Calculations on Hg₂GeSe₄ [No. 82] with DFT-HSE06 yield a computed band gap E_g of 1.25 eV. Experiment gives it a band gap of 1.17 eV (powder, UV-vis diffuse reflectance).
With DFT-HSE06, we obtain for K19BaO(CN2)8F3 [C2] a computed band gap E_g of 4.53 eV.
Calculations on Na2HfGeO5 [Cmc21] (start: r²SCAN) with GW (G0W0 from r2SCAN) yield a computed band gap E_g of 5.97 eV.
With DFT-r2SCAN, we obtain for HfZr₃CN₃ [No. 221] a computed band gap E_g of 0.00 eV.
With r2SCAN+rVV10, we obtain for SrLa₂Ni₂B₂ON₂ [No. 139] a computed band gap E_g of 0.00 eV.
Calculations on CsAg₂PaTe₂S₂ [No. 12] with r2SCANh yield a computed band gap E_g of 0.89 eV.
With DFT-HSE06, we obtain for Zr₄Ni₄Ge₃Si [No. 215] a computed band gap E_g of 0.88 eV.
With r2SCAN+rVV10, we obtain for RbSbOF₄ [No. 83] a computed band gap E_g of 4.06 eV.
Calculations on TaV₂Si [No. 131] with DFT-r2SCAN yield a computed band gap E_g of 0.00 eV.
With HSEsol, we obtain for chalcopyrite MgSiP₂ [No. 122] a computed band gap E_g of 1.84 eV. In the lab, it shows a band gap of 2.34 eV (chalcopyrite, UV-vis-NIR transmittance).
Calculations on LiBiGa₆O₁₂ [No. 148] with DFT-HSE06 yield a computed band gap E_g of 2.78 eV.
With DFT-HSE06, we obtain for Ca₅Ta₄O₁₅ [No. 150] a computed band gap E_g of 5.21 eV.
Calculations on Mg₂PdAg [No. 225] with DFT-r2SCAN yield a computed band gap E_g of 0.00 eV.
Calculations on Ba₁₈Y₁₁IrMo₆O₅₄ [No. 2] with DFT-HSE06 yield a computed band gap E_g of 0.96 eV.
Calculations on Hf5O9S [P21/c] with DFT-HSE06 yield a computed band gap E_g of 3.18 eV.
Calculations on PdS₂ [No. 15] with HSE06 with spin-orbit coupling yield a computed band gap E_g of 1.09 eV. As measured, PdS2 (Pbca) has a band gap of 0.8 eV (powder, upper end of quoted experimental range 0.7-0.8 eV).
With evGW0, we obtain for Ba₃V₆O₁₇(O₂) [No. 1] a computed band gap E_g of 4.70 eV.
With DFT-HSE06, we obtain for PbZr₂SnSe₂S₄ [No. 31] a computed band gap E_g of 1.39 eV.
With DFT-r2SCAN, we obtain for kotoite-type Cd₃(BO₃)₂ a computed band gap E_g of 2.09 eV.
With DFT-PBEsol, we obtain for Hf₂Sb [No. 129] a computed band gap E_g of 0.00 eV.
With DFT-r2SCAN, we obtain for CuSc₃O₆ [No. 148] a computed band gap E_g of 1.17 eV.
Calculations on NbW2B [P42/n] with DFT-r2SCAN yield a computed band gap E_g of 0.00 eV.
With DFT-r2SCAN, we obtain for Ni₂GaSi₃ [No. 160] a computed band gap E_g of 0.00 eV.
With DFT-HSE06, we obtain for LiAgMgZn3Al2O8 [P1] a computed band gap E_g of 2.76 eV.
With DFT-HSE06, we obtain for ZnZrN₂ [No. 166] a computed band gap E_g of 2.37 eV.
With DFT-HSE06, we obtain for CdZnSi₂As₄ [No. 82] a computed band gap E_g of 1.70 eV.
Calculations on inverse spinel CuGa₂O₄ [No. 74] with r2SCAN+U+rVV10 yield a computed band gap E_g of 2.02 eV. When CuGa2O4 (amorphous) is measured, the optical gap is 3.59 eV (film, as-deposited by RF sputtering, not crystallized, Tauc plot).
With r2SCAN+rVV10, we obtain for Zn₂GeO₄ [No. 91] a computed band gap E_g of 2.44 eV. In the lab, Zn2GeO4 (R-3) shows a band gap of 4.4 eV (powder, diffuse reflectance).
With r2SCANh, we obtain for Ca₁₆AuTi₁₅O₄₆(O₂) [No. 1] a computed band gap E_g of 1.67 eV.
With DFT-HSE06, we obtain for α-MgH2 [P42/mnm] a computed band gap E_g of 4.84 eV.
With r2SCAN+rVV10, we obtain for Na(HNO3)3(NO3) [R3] a computed band gap E_g of 3.77 eV.
With DFT-HSE06, we obtain for SnGe4Si3 [I-42m] a computed band gap E_g of 0.98 eV.